DFT results

- LiBO2 [I-42d]: DFT (r2SCAN) (remark: signs depend on the cell's orientation) Pockels coefficient r63 1.03 pm/V, Pockels coefficient r41 0.09 pm/V
- KAuSe2 [P4/mbm]: r²SCAN + SOC (remark: The undoped crystal's own electrons and holes change the coefficient by 10 μV/K or more up to 10¹⁹ per cm³ at 900 K, and the second set's often at heavier doping and lower temperature too. Those values, of which some even have their sign reversed, hang on the gap, and on giving electrons and holes the same relaxation time. r2SCAN usually makes a gap too narrow. HSE06 gives these bands a gap of 1.60 eV) ratio of a-axis electrical conductivity to relaxation time at 600 K without doping 0.00076 ×10¹⁸ per Ω m s, ratio of a-axis electrical conductivity to relaxation time at 900 K without doping 0.029 ×10¹⁸ per Ω m s, intrinsic c-axis conductivity per unit relaxation time (σc/τ) at T = 600 K 0.0028 ×10¹⁸ per Ω m s, intrinsic c-axis conductivity per unit relaxation time (σc/τ) at T = 900 K 0.12 ×10¹⁸ per Ω m s
- Au2B2SeS3 [C2], holes: HSE06 + SOC maximum PF/τ at room temperature with a Seebeck coefficient of at least 100 μV/K in magnitude 3.6 ×10¹⁰ W/(m K² s)
- K2NaAlF6 [Fm-3m], at 300 K: DFT (r2SCAN) cutoff frequency for 50% of the phonon heat transport in 100 nm grains 68 cm-1, cutoff frequency for 90% of the phonon heat transport in 100 nm grains 263 cm-1
- ZnPtSbO6 [P-31c]: DFT (r2SCAN) rms thermal displacement of Zn atoms parallel to c at 298 K 0.094 Å, √⟨u_⊥c²⟩ of Zn at 298 K 0.085 Å, rms thermal displacement of Pt atoms parallel to c at 298 K 0.062 Å, √⟨u_⊥c²⟩ of Pt at 298 K 0.054 Å, rms thermal displacement of Sb atoms parallel to c at 298 K 0.070 Å, √⟨u_⊥c²⟩ of Sb at 298 K 0.061 Å
- ordered MoSe0.5S1.5 [P3m1]: r²SCAN+rVV10 F_vib(50 K) 50 meV per atom, F_vib(100 K) 49 meV per atom, F_vib(200 K) 38 meV per atom, F_vib(298 K) 19 meV per atom, F_vib(600 K) -79 meV per atom, F_vib(1000 K) -267 meV per atom
- Zn2AlCr3S8 [R-3m], at 600 K: DFT (r2SCAN) lattice thermal conductivity 8.5 W/m-K, lattice thermal conductivity without isotope scattering 8.5 W/m-K, κ_lat (grain size 100 nm) 4.6 W/m-K, lattice contribution to the thermal diffusivity 3.8 mm²/s, CV per unit volume 2.24 MJ/(m³ K), heat-capacity-weighted anharmonic linewidth-to-frequency ratio in percent 1.7
- cubic double perovskite Ba2YNbO6: hybrid DFT (HSE06) high-frequency dielectric constant 4.20, refraction index 2.05, optical anisotropy Δn 0.000, below-gap reflectance 0.118, electronic part of the polarisability (αel) 18.6 Å³ per formula unit
- chalcopyrite CuAlS2 [I-42d]: DFT (r2SCAN) direction-averaged coefficient of linear thermal expansion (CLTE) at room temperature 8.3 ppm/K, average linear thermal expansion coefficient between 300 and 1000 K 9.3 ppm/K, αL (full QHA, 300 K) 8.6 ppm/K, Gruneisen constant at room temperature 1.10, (∂P/∂T)_V at room temperature 2.1 MPa/K, relative volume increase due to zero-point motion 0.61 % of volume
- GdAl3(BO3)4 [R32]: DFT (r2SCAN) maximum phonon wavenumber 1461 cm-1, highest longitudinal-optic mode frequency at the Brillouin zone centre 1457 cm-1, ⟨ωph⟩ 582 cm-1, Debye temp. (from avg. phonon frequency) 1117 K, largest gap in the phonon spectrum 190 cm-1, zero-point energy correction 108.3 meV per atom
- Mg3Fe3(PO4)4 [P1]: r²SCAN+U and HSE06 frequency of the strongest IR mode 1052 cm-1, IIR of the strongest band 2380 km/mol, ΣI_IR 16371 km/mol, highest polar LO phonon frequency 1172 cm-1
- lukechangite-(Ce) (Na3Ce2(CO3)4F): r²SCAN+U (remark: has imaginary modes) lowest phonon frequency ω_min (imaginary shown as negative) -100 cm-1, maximum phonon wavenumber 1564 cm-1, highest longitudinal-optic mode frequency at the Brillouin zone centre 1564 cm-1
- alpha-eucryptite (LiAlSiO4) [R3]: DFT (r2SCAN) elastic constant C15 1.3 GPa
- KDy(CO3)2 [C2/c]: DFT (r2SCAN) (remark: 4f levels left out) energy above the ground-state hull 0.0 meV per atom, ρ 4.12 g/cm^3
- chalcopyrite MgSiN2: DFT (r2SCAN) calculated Eg^dir 4.28 eV; vs measured: MgSiN2 (Pna21): smallest direct gap 6.35 eV (film, optical transmittance)
- ZnIn2SnSb4 [I-42m], electron transport: HSE06 + SOC (PF/τ)_max (300 K) 4.2 ×10¹⁰ W/(m K² s), (PF/τ)_max (600 K) 17 ×10¹⁰ W/(m K² s), (PF/τ)_max (900 K) 35 ×10¹⁰ W/(m K² s)
- Mg4MnTe4Se [I-4], calculated at 300 K: r²SCAN+rVV10 lattice thermal conductivity 8.1 W/m-K, lattice thermal conductivity without isotope scattering 8.3 W/m-K, κ_lat (grain size 100 nm) 3.3 W/m-K, lattice contribution to the thermal diffusivity 6.5 mm²/s, CV per unit volume 1.24 MJ/(m³ K), heat-capacity-weighted anharmonic linewidth-to-frequency ratio in percent 0.97
- MgRuO4 [P2/c], calculated at 600 K: DFT (r2SCAN) lattice thermal conductivity (κl) along [100] 3.2 W/m-K, b-axis lattice thermal conductivity 2.8 W/m-K, κ_lat (c axis) 6.2 W/m-K
- CaMg30VO32 [P4/mmm]: r²SCAN+U root-mean-square displacement of Ca along one axis at 298 K 0.056 Å, root-mean-square displacement of Mg along one axis at 298 K 0.064 Å, root-mean-square displacement of V along one axis at 298 K 0.053 Å, root-mean-square displacement of O along one axis at 298 K 0.063 Å
- Ag2SiP2 [I-42d], electron transport: HSE06 + SOC thermopower at 600 K for a doping level of 1e+18 cm⁻³ -422 μV K⁻¹, thermopower at 600 K for a doping level of 1e+19 cm⁻³ -229 μV K⁻¹, thermopower at 600 K for a doping level of 1e+20 cm⁻³ -71 μV K⁻¹
- β-GaS: r²SCAN and r²SCAN+rVV10 high-frequency dielectric constant 5.86, ε0 − ε∞ 2.17, refraction index 2.42, optical anisotropy Δn 0.325, below-gap reflectance 0.173, electronic part of the polarisability (αel) 6.37 Å³ per formula unit; vs measured: electronic permittivity 5.3 (hexagonal, along c), refractive index 2.715 (at 633 nm)
- In2Se5 [Cc], calculated at 300 K: r²SCAN+rVV10 median group velocity of heat-carrying phonons along the direction of lowest thermal conductivity 0.73 km/s, τ_median of heat carriers along the axis of smallest κ 17 ps
- Sc11Ru4 [Fm-3m]: DFT (r2SCAN) F_vib(50 K) 30 meV per atom, F_vib(100 K) 27 meV per atom, F_vib(200 K) 7 meV per atom, F_vib(298 K) -23 meV per atom, F_vib(600 K) -157 meV per atom, F_vib(1000 K) -396 meV per atom
- LaNiGa3 [I4mm]: DFT (r2SCAN) phonon energy at which the cumulative resistivity at 77 K reaches 50% of its total 11 meV